Q: What does DFT (LDA) give for Ga4BAs5 in I-4m2, No. 119?
A: The volume is 20 Å³ per atom.

Task: estimate the DFT (r2SCAN) result for ordered SnSe0.5S0.25Te0.25 in Cmmm, No. 65 (on the lattice of Pb4Se2STe) (remark: without LO-TO splitting).
Answer: top optical phonon 140 cm⁻¹

Task: estimate the r2SCAN+rVV10 result for AlRhPt2 in P4/mmm, No. 123.
Answer: energy of formation -0.7 eV per atom

Q: What does PET-OMAD-S (machine-learned potential) give for V2ZrScAs2 in I4mm, No. 107?
A: The lowest optical phonon at the zone centre (negative if imaginary) is 132.5 cm⁻¹.

Q: What does DFT (r2SCAN) give for Sn2Si2CGe3 in Amm2, No. 38?
A: The energy of formation is 0.4 eV per atom.

Task: estimate the DFT (r2SCAN) result for CaAgZn2 in R3m.
Answer: resistivity from phonons at 300 K (in the basal plane) 13.00 μΩ cm, resistivity from phonons at 300 K (along c) 43.13 μΩ cm, electron-phonon coupling constant λ 0.704 and electrons' mean free path at 300 K 6.520 nm

Task: estimate the r2SCAN+rVV10 result for 2H-tungsten diselenide in P63/mmc, No. 194 (at 4.5 GPa).
Answer: volume 19 Å³ per atom
As measured, WSe2 (P63/mmc) at ambient pressure has a volume of 20.15 Å³/atom (diffraction).

Task: estimate the EV93 result for BiCu2CsCl6 in R-3, No. 148.
Answer: mean electronic relative permittivity 3.282, long-wavelength refractive index (mean over directions) 1.812 and birefringence (extraordinary less ordinary index) -0.308

Task: estimate the rev-vdW-DF2 result for CdI2-type silicon disulfide (+2.4% shear strain between [11-20] and [0001]).
Answer: calculated band gap 1.3 eV

Task: estimate the vdW-DF-cx result for AlPtSc in P-62m, No. 189.
Answer: calculated band gap 0.0 eV

Task: estimate the PET-MAD-S 1.6+D3(BJ) (machine-learned potential) result for GaAl2Sc3N6 in P3m1, No. 156.
Answer: shear modulus (Hill average) 63.74 GPa, Young's modulus (Hill average) 169.6 GPa, elastic constant C11 264.0 GPa, elastic constant C12 118.3 GPa, elastic constant C13 132.5 GPa and elastic constant C33 208.9 GPa

Task: estimate the MACE-MPA-0 (machine-learned potential) result for CN in Pnnm, No. 58 (+0.8% biaxial strain in the (010) plane).
Answer: volume 6 Å³ per atom